First-principles data

Formula, Symmetry, System, Method, Result, observed
Cu₅RbS₃, "Aem2, #39", no spin, r²SCAN, energy of formation -0.41 eV/atom, -
M-type lutetium orthotantalate, -, -, r²SCAN, "electronic permittivity 4.41; lowest optical vibration at Γ 103 cm⁻¹; highest vibration at Γ, with the longitudinal shift 832 cm⁻¹", "LuTaO4 (M'-type fergusonite, P2/a, P2/c): electronic permittivity = 4.18 (ceramic, 300 K, infrared reflectivity fit)"
PdBa, "Pm3̄m, #221", -, PBE, density 6.84 g/cm³; energy above competing phases 72 meV/atom; cohesive energy 3.29 eV/atom; states at Fermi level 0.06 per eV per atom, -
SnPd₂Y, "Fm3̄m, #225", -, r2SCAN+rVV10, volume 19.0 Å³/atom, volume = 18.96 Å³/atom (diffraction)
La₂Sb, "I4/mmm, #139", -, r²SCAN, density 6.69 g/cm³; energy above competing phases -34 meV/atom; cohesive energy 4.55 eV/atom; states at Fermi level 0.92 per eV per atom, "density = 6.87 g/cm³ (298 K, X-ray density)"
α-gallia, -, -, "r2SCAN+rVV10, averaged at 300 K", mean hole mass 1.94 mₑ, -
TlAs₄O₆Br, "P6/mmm, #191", (0001) facet, r2SCAN+rVV10, semilocal electron affinity 2.89 eV; semilocal ionisation energy 6.49 eV, -
NiK₂P, "Cmcm, #63", -, r²SCAN, largest atomic moment 0.75 μB; magnetisation 0.11 T; size of the spin polarisation at Fermi level 100 %; lead of parallel spins over the best other order 3.3 meV per magnetic atom, -